First-principles data

| Crystal | Space group | Theory | Result | experiment |
|---|---|---|---|---|
| Sr3ScSn2O9 | P-3m1 | HSE06 hybrid DFT | calculated band gap in one spin channel 5.13 eV | - |
| Ca-Ag-Ga compound Ca3AgGa3 | C2/m, No. 12 | r2SCAN meta-GGA | Vzz at the Ag nucleus 5.37 ×10²¹ V/m²; silver electric field gradient (EFG) asymmetry parameter 0.14 | - |
| TiNi6Ge | P4/mmm | r2SCAN meta-GGA | energy width ΔE of the hyperbolic window 0.00 eV; average interband ε₂ between 800 and 2500 nm 50 | - |
| La6PtS5 | C2/m | r²SCAN+rVV10 | ratio of absorption cross-section to particle volume for a small sphere suspended in water at wavelengths of 400 to 700 nm 27 μm²/μm³; ratio of absorption cross-section to particle volume for a small sphere suspended in water at wavelengths of 700 to 1350 nm 9.3 μm²/μm³ | - |
| SrLa2Mn2O7 | I4/mmm | r²SCAN+U | elastic tensor component C11 257 GPa; elastic tensor component C12 96.3 GPa; elastic tensor component C13 121 GPa; elastic tensor component C33 229 GPa; elastic tensor component C44 82.4 GPa; elastic tensor component C66 79.9 GPa | - |
| RhPt2Ge4 | R-3m | r2SCAN meta-GGA | plasma frequency ωp 5.96 eV; rms Fermi velocity ⟨v_F²⟩^(1/2) 8.38 ×10⁵ m/s; resistivity–mean free path product (ρλ) 11.8 ×10⁻¹⁶ Ω m²; lowest plasma frequency ωp 4.46 eV; largest intraband plasma frequency 6.58 eV; best-axis ρλ 9.81 ×10⁻¹⁶ Ω m² | - |
| SrMgRh | I4/mmm | r2SCAN meta-GGA | absolute value of eQV_zz/h at the magnesium nucleus 11.3 MHz; highest NQR transition frequency for Mg 3.08 MHz; Vzz at the Rh nucleus -5.26 ×10²¹ V/m²; rhodium electric field gradient (EFG) asymmetry parameter 0.00 | - |
| potassium zirconium niobium chloride (K2ZrNb6Cl18) | R-3, No. 148 | HSE06 hybrid DFT | max. abs. magnetic moment per Zr atom (within atomic spheres) 0.56 Bohr magnetons; max. abs. magnetic moment per Nb atom (within atomic spheres) 0.14 Bohr magnetons | - |
| CuAg2SbS4 | I-42m, No. 121 | r2SCAN meta-GGA | solar absorptance of an opaque sample 72 %; daylight transmittance of a 10 nm film 72 %; energy width ΔE of the hyperbolic window 0.00 eV; average interband ε₂ between 800 and 2500 nm 7.2 | - |
| MnP2S6 | R3 | r²SCAN+rVV10 | hole eff. mass (ab plane) 1.2 m₀; c-axis hole mass mh,c 8.5 m₀ | - |
| Pd-Zn compound Pd5Zn6 | Immm, No. 71 | r2SCAN meta-GGA | unscreened free-electron (Drude) plasma energy 5.65 eV; unscreened plasma energy (minimum over polarisation directions) 4.96 eV; −Re(ε)/Im(ε) at a wavelength of 633 nm 0.95; solar absorptance of an opaque sample 30 %; daylight transmittance of a 10 nm film 38 %; energy width ΔE of the hyperbolic window 0.00 eV | - |
| Nb2Pd9Cu | P4/mmm | r2SCAN meta-GGA | ratio of absorption cross-section to particle volume for a small sphere suspended in water at wavelengths of 400 to 700 nm 8.7 μm²/μm³; ratio of absorption cross-section to particle volume for a small sphere suspended in water at wavelengths of 700 to 1350 nm 2.3 μm²/μm³ | - |
| zinc vanadium fluoride (ZnVF6) | P-1, No. 2 | r²SCAN+U | ⟨q_Bader⟩(Zn) 1.58 e; ⟨q_Bader⟩(V) 2.47 e; ⟨q_Bader⟩(F) -0.67 e | - |
| SrLa2RhO6 | P21/c | r2SCAN meta-GGA | absolute value of eQV_zz/h at the strontium nucleus 26.0 MHz; highest NQR transition frequency for Sr 4.11 MHz; Vzz at the Rh nucleus -17.5 ×10²¹ V/m²; rhodium electric field gradient (EFG) asymmetry parameter 0.26 | - |
| lanthanum cobalt silicide (LaCo2Si2) | P4/nmm, No. 129 | r2SCAN meta-GGA | atomic volume 15.8 A^3/atom | LaCo2Si2 (I4/mmm): volume = 16.27 Å³/atom (diffraction) |
| PuLi2PN | I4/mcm, No. 140 | r2SCAN meta-GGA | minimum Li–N interatomic distance 2.17 Å; minimum Pu–N interatomic distance 2.19 Å; minimum Li–P interatomic distance 2.59 Å | - |
| strontium hafnium tin oxide (Sr2HfSnO6) | Fm-3m, No. 225 | r2SCAN meta-GGA | minimum Sn–O interatomic distance 2.04 Å; minimum Hf–O interatomic distance 2.05 Å; minimum Sr–O interatomic distance 2.89 Å | - |
| Sr2Au4Ga3Ge | P-4m2 | r2SCAN meta-GGA | ratio of absorption cross-section to particle volume for a small sphere suspended in water at wavelengths of 400 to 700 nm 24 μm²/μm³; ratio of absorption cross-section to particle volume for a small sphere suspended in water at wavelengths of 700 to 1350 nm 3.9 μm²/μm³ | - |
| lanthanum nickel silver phosphide (LaNiAgP2) | P4/nmm, No. 129 | r2SCAN meta-GGA | wavelength of the reflectance dip 620 nm; dip reflectance 40 % | - |
| Pd-Ga-Sn compound Pd9Ga2Sn | P4/mmm, No. 123 | r2SCAN meta-GGA | plasma frequency ωp 4.21 eV; rms Fermi velocity ⟨v_F²⟩^(1/2) 3.66 ×10⁵ m/s; resistivity–mean free path product (ρλ) 11.8 ×10⁻¹⁶ Ω m²; lowest plasma frequency ωp 4.08 eV; largest intraband plasma frequency 4.28 eV; best-axis ρλ 11.6 ×10⁻¹⁶ Ω m² | - |
| cerium nickel silicide (CeNi2Si2) | I4/mmm, No. 139 | r2SCAN meta-GGA | average Bader volume per Ce atom 18.6 Å3; average Bader volume per Ni atom 13.7 Å3; average Bader volume per Si atom 15.4 Å3 | - |
| Co2LaSbAs | P4/nmm, No. 129 | r2SCAN meta-GGA | ⟨q_Bader⟩(La) 1.53 e; ⟨q_Bader⟩(Co) -0.14 e; ⟨q_Bader⟩(Sb) -0.64 e; ⟨q_Bader⟩(As) -0.60 e | - |
| Sc-Cu-Ga compound Sc2Cu3Ga4 | Cmce, No. 64 | r2SCAN meta-GGA | (ρλ)_max (worst transport axis) 19.3 ×10⁻¹⁶ Ω m² | - |
| Rb2KEuI6 | C2/m | r²SCAN+rVV10 | net magnetization 0.60 μ_B/atom | - |